DFT results

## hexagonal niobium monoselenide in P6₃/mmc
LDA results
volume: 16.9 A^3/atom

## BeHg2Zn2S5 in C2221
PET-OMAD-S (machine-learned potential) results
volume: 20.2 A^3/atom

## VIr3Ga2 in P4/mmm, at 5 GPa
PBEsol results
volume: 13.4 A^3/atom

## trigonal PbMn₂S₆ in P-31m
HSE06 results
remark: not the ground state
volume: 20.7 A^3/atom

## tetragonal Y₅CoHg₄ in P4/mmm, under 2 GPa pressure
PBEsol results
volume: 22.7 A^3/atom

## β-cristobalite silicon(IV) oxide in I-42d, +1.2% (100) biaxial strain
BKS (force field) results
volume: 17.1 A^3/atom
measured: unstrained SiO2 (P3221): volume 12.55 Å³/atom (diffraction)

## monoclinic Pt₅PdS₁₂ in C2/m
r²SCAN+D3(BJ) results
volume: 19.1 A^3/atom

## β-NbRu
BEEF-vdW results
volume: 16.1 A^3/atom
measured: volume 16.14 Å³/atom (diffraction)